First-principles data

trigonal Tl2SrO2 (thallium strontium oxide) in P-3m1
functional: HSE06, on the structure from r2SCAN, of the electrons alone, at long wavelengths
refractive index in HSE06: 2.419
birefringence in HSE06: 0.199

hexagonal LuNbN2 (lutetium niobium nitride) in P6_3/mmc
functional: HSE06, on the structure from r2SCAN, of the electrons alone
refractive index in HSE06: 4.006
birefringence in HSE06: 0.773

rhombohedral NaSr3TaO6 (sodium strontium tantalum oxide) in R-3c
functional: HSE06, on the structure from r2SCAN, of the electrons alone, at long wavelengths
refractive index in HSE06: 1.860
birefringence in HSE06: 0.038

rhombohedral LiTaF6 (lithium tantalum fluoride) in R-3
functional: HSE06, on the structure from r2SCAN, of the electrons alone, at long wavelengths
refractive index in HSE06: 1.437
birefringence in HSE06: 0.001

orthorhombic LaPS4 in Pnnm
functional: HSE06, on the structure from r2SCAN+rVV10, of the electrons alone, at long wavelengths
refractive index in HSE06: 2.243
birefringence in HSE06: 0.192

cubic Ba2PtTe (barium platinum telluride) in Fm-3m
functional: HSE06, on the structure from r2SCAN+rVV10, of the electrons alone, at long wavelengths
refractive index in HSE06: 3.310
birefringence in HSE06: 0.000

rhombohedral KZnH3 (potassium zinc hydride) in R3m
functional: HSE06, on the structure from r2SCAN, of the electrons alone, at long wavelengths
refractive index in HSE06: 1.735
birefringence in HSE06: 0.090

NaAuS in Cmcm
functional: HSE06, on the structure from r2SCAN+rVV10, of the electrons alone
refractive index in HSE06: 2.214
birefringence in HSE06: 0.522

cubic Na4Si3B3O12Cl in P-43n
functional: HSE06, on the structure from r2SCAN+rVV10, of the electrons alone, at long wavelengths
refractive index in HSE06: 1.519
birefringence in HSE06: 0.000

rhombohedral CaSiF6 in R-3
functional: HSE06, on the structure from r2SCAN, of the electrons alone
refractive index in HSE06: 1.359
birefringence in HSE06: 0.004

defect chalcopyrite Al2CdTe4
functional: HSE06, on the structure from r2SCAN+rVV10, of the electrons alone, at long wavelengths
refractive index in HSE06: 2.641
birefringence in HSE06: 0.005

monoclinic NaLiN2O6 in Pc
functional: HSE06, on the structure from r2SCAN, of the electrons alone, at long wavelengths
refractive index in HSE06: 1.520
birefringence in HSE06: 0.237

rhombohedral SrN6 in R-3m
functional: HSE06, on the structure from r2SCAN, of the electrons alone, at long wavelengths
refractive index in HSE06: 1.645
birefringence in HSE06: 0.526

cubic perovskite BaLiF3
functional: HSE06, on the structure from r2SCAN, of the electrons alone
refractive index in HSE06: 1.561
birefringence in HSE06: 0.000
experiment: refractive index 1.64 (at 193 nm)

trigonal Ca4Ge3Si2O14 in P321
functional: HSE06, on the structure from r2SCAN, of the electrons alone, at long wavelengths
refractive index in HSE06: 1.720
birefringence in HSE06: 0.005

α-cristobalite SiO2 in P41212
functional: HSE06, on the structure from r2SCAN+rVV10, of the electrons alone, at long wavelengths
refractive index in HSE06: 1.498
birefringence in HSE06: 0.006
experiment: refractive index 1.487 (low-cristobalite, at 589 nm, 298 K, synthetic, mean index, white light, immersion), size of the birefringence 0.003 (β-cristobalite (low), at 589 nm)

rhombohedral K2CdTe2O6 in R-3m
functional: HSE06, on the structure from r2SCANh, of the electrons alone, at long wavelengths
refractive index in HSE06: 1.760
birefringence in HSE06: 0.203

Cs2RbLuF6 in Fm-3m
functional: HSE06, on the structure from r2SCAN, of the electrons alone, at long wavelengths
refractive index in HSE06: 1.444
birefringence in HSE06: 0.000

monoclinic Rb6W2MoO12 (rubidium tungsten molybdenum oxide) in C2/m
functional: HSE06, on the structure from r2SCAN, of the electrons alone, at long wavelengths
refractive index in HSE06: 1.583
birefringence in HSE06: 0.015

trigonal Na2SO4 in P-3m1
functional: HSE06, on the structure from r2SCAN+rVV10, of the electrons alone, at long wavelengths
refractive index in HSE06: 1.491
birefringence in HSE06: 0.008
experiment: Na2SO4 (thenardite): refractive index 1.477 (single crystal, at 589 nm, optically anisotropic); Na2SO4 (thenardite, Fddd): size of the birefringence 0.015 (single crystal, at 589 nm)

trigonal Na3AlF6 (sodium aluminum fluoride) in P-31c
functional: HSE06, on the structure from r2SCAN+rVV10, of the electrons alone, at long wavelengths
refractive index in HSE06: 1.315
birefringence in HSE06: 0.001
experiment: Na3AlF6 (P21/c): refractive index 1.35 (at 5000 nm); Na3AlF6 (cryolite, P21/c): size of the birefringence 0.001 (single crystal, at 589 nm)

MgAl2Se4 in R-3m
functional: HSE06, on the structure from r2SCAN, of the electrons alone, at long wavelengths
refractive index in HSE06: 2.250
birefringence in HSE06: 0.125

hexagonal BeKBO3 in P6_3/m
functional: HSE06, on the structure from r2SCAN+rVV10, of the electrons alone, at long wavelengths
refractive index in HSE06: 1.544
birefringence in HSE06: 0.101

hexagonal Na2O2 (sodium oxide) in P-62m
functional: HSE06, on the structure from r2SCAN+rVV10, of the electrons alone, at long wavelengths
refractive index in HSE06: 1.513
birefringence in HSE06: 0.177

trigonal Tl6TeS2 in P31m
functional: HSE06, on the structure from r2SCAN+rVV10, of the electrons alone, at long wavelengths
refractive index in HSE06: 3.544
birefringence in HSE06: 0.086

monoclinic AlNaSi3O8 in C2
functional: HSE06, on the structure from r2SCAN, of the electrons alone, at long wavelengths
refractive index in HSE06: 1.470
birefringence in HSE06: 0.013
experiment: AlNaSi3O8 (albite, P-1): refractive index 1.53 (at 589 nm, single listed index), size of the birefringence 0.008

northupite (Na3MgC2O6Cl)
functional: HSE06, on the structure from r2SCAN, of the electrons alone, at long wavelengths
refractive index in HSE06: 1.502
birefringence in HSE06: 0.000
experiment: refractive index 1.5117 (northupite, single crystal, at 671 nm)

3R-MoSe2
functional: HSE06, on the structure from r2SCAN+rVV10, of the electrons alone, at long wavelengths
refractive index in HSE06: 3.555
birefringence in HSE06: 1.408
experiment: MoSe2 (2H, P63/mmc): refractive index 4.8 (at 630 nm, Kramers-Kronig reflectivity); MoSe2 (layered, uniaxial, P63/mmc): size of the birefringence 1.44 (at 1550 nm, optically negative, spectroscopic ellipsometry)

cubic CuZnP (copper zinc phosphide) in F-43m
functional: HSE06, on the structure from r2SCAN, of the electrons alone, at long wavelengths
refractive index in HSE06: 3.832
birefringence in HSE06: 0.000

hexagonal BeF2 (beryllium fluoride) in P6_3mc
functional: HSE06, on the structure from r2SCAN+rVV10, of the electrons alone, at long wavelengths
refractive index in HSE06: 1.240
birefringence in HSE06: 0.008
experiment: BeF2 (amorphous): refractive index 1.275 (visible light, printed wavelength doubtful)

cubic Tl2SiF6 in Fm-3m
functional: HSE06, on the structure from r2SCAN, of the electrons alone, at long wavelengths
refractive index in HSE06: 1.570
birefringence in HSE06: 0.000
experiment: refractive index 1.546 (powder, at 589 nm, grain immersion in white light)

rhombohedral CaTiO3 (calcium titanium oxide) in R-3
functional: HSE06, on the structure from PBEsol, of the electrons alone, at long wavelengths
refractive index in HSE06: 2.019
birefringence in HSE06: 0.196
experiment: CaTiO3 (perovskite, Pnma): refractive index 2.38 (at 589 nm, single value); CaTiO3 (perovskite, orthorhombic, Pnma): size of the birefringence 0.002 (single crystal, at 589 nm)